First-principles data

r2SCAN+U gives W4HfO12 (space group I4/mmm) a bulk modulus B_0 of 174 GPa.
r²SCAN predicts that AlMn3LaN4 (space group P21/c) has a calculated density of 5.57 g/cm^3, a formation energy ΔE_cp relative to the most competing phases of 164 meV/atom and an atomisation energy per atom of 4.91 eV/atom.
r2SCAN+rVV10 predicts that SnMnS2 (space group Pmn21) has a maximum on-site magnetic moment of 4.10 μB, a magnetization of 0.00 T and an energetic preference for ferromagnetism over the lowest-lying alternative ordering of -126 meV per magnetic atom.
HSE06 predicts that Zn2GeSe4 (space group I-4) has a calculated energy gap of 2.0 eV.
r²SCAN predicts that the (011) surface of Mn2MoF7 (space group C2221) has a surface energy γ of 0.7 J/m^2.
r²SCAN predicts that Nd2EuVSe6 (space group Pnn2) has a mean atomic volume of 25 Å³ per atom.
r²SCAN gives the (311) surface plane of Fe9Ge (space group C2) a surface energy γ of 2.1 J/m^2.
r²SCAN predicts that Mn3FeNiSi5 (space group P212121) has a formation energy of -0.3 eV/atom.
r²SCAN gives TiBeCuPN4 (space group I-4) a calculated density of 4.48 g/cm^3, a formation energy ΔE_cp relative to the most competing phases of 126 meV/atom and an atomisation energy per atom of 5.28 eV/atom.
r2SCAN+rVV10 predicts that Zr3Sc8S13 (space group P-1) has a formation energy of -2.1 eV/atom.
r²SCAN predicts that Nb2ZrO5 (space group P-1) has a formation energy of -2.9 eV/atom.
r²SCAN predicts that the (0001) surface plane of sodium zinc arsenate (space group P63) has a surface energy γ of 0.6 J/m^2.
r²SCAN gives MoMgLiN3 (space group Cc) a calculated energy gap of 2.4 eV.
r²SCAN predicts that FeNiSr2N2 (space group P42/mnm) has a formation energy of -0.6 eV/atom.
r²SCAN predicts that the (103) surface plane of CrMo3 (space group P4/nmm) has a surface energy γ of 3.0 J/m^2.
r²SCAN gives UCo (space group Fd-3m) a calculated density of 16.65 g/cm^3, an atomisation energy per atom of 5.28 eV/atom and an electronic density of states at the Fermi level N(E_F) of 0.629 per eV per atom. Measurements on UCo (body-centered cubic, I213) find a density of 15.37 g/cm³.
PBEsol+DMFT at 600 K with a fixed double counting gives Al2Mn (space group C2/c) (double counting: fixed, bands: pbesol, kelvin: 600) a magnetic-ion contribution to the states at the poorer edge of the DMFT gap (0 if there is no gap or a wide band sets it) of 0.00 %.
r²SCAN predicts that Ge2TcO6 (space group Pbcn) has a bulk modulus B_0 of 249 GPa.
r2SCAN+U+rVV10 gives copper monoxide (space group Pbcm) a modulus of elasticity in shear of 55 GPa and a modulus of elasticity in tension of 143 GPa. When CuO (C2/c) is measured, the shear modulus is 47 GPa (polycrystal, measured elastic data extrapolated to full density) and the Young's modulus is 125 GPa (polycrystal, measured elastic data extrapolated to full density).
HSE06 predicts that Al2CaP2Te (space group R3m) has a calculated energy gap of 0.6 eV.
r²SCAN gives the (001) surface plane of CoMg2O4 (space group P4122) (remark: may be polar) a surface energy γ of 1.4 J/m^2.
the RPA on formation and cohesion (on r2SCAN's orbitals) predicts that Li2O (space group Fm-3m) has a RPA energy of formation ΔE_f of -2.05 eV/atom and an atomisation energy per atom within the random phase approximation (RPA) of 3.82 eV/atom. As measured, it has a formation enthalpy of -142.4 kcal/mol (fluorite type, 298 K) and a cohesive energy of 279 kcal/mol (298 K).
r²SCAN gives LiSbN2 (space group I-42d) a calculated density of 4.93 g/cm^3 and an atomisation energy per atom of 3.48 eV/atom.
HSE06 gives Mn2Y2O3Se2 (space group I4/mmm) an average altermagnetic splitting ⟨ΔE⟩ from HSE06 of 0.655 eV.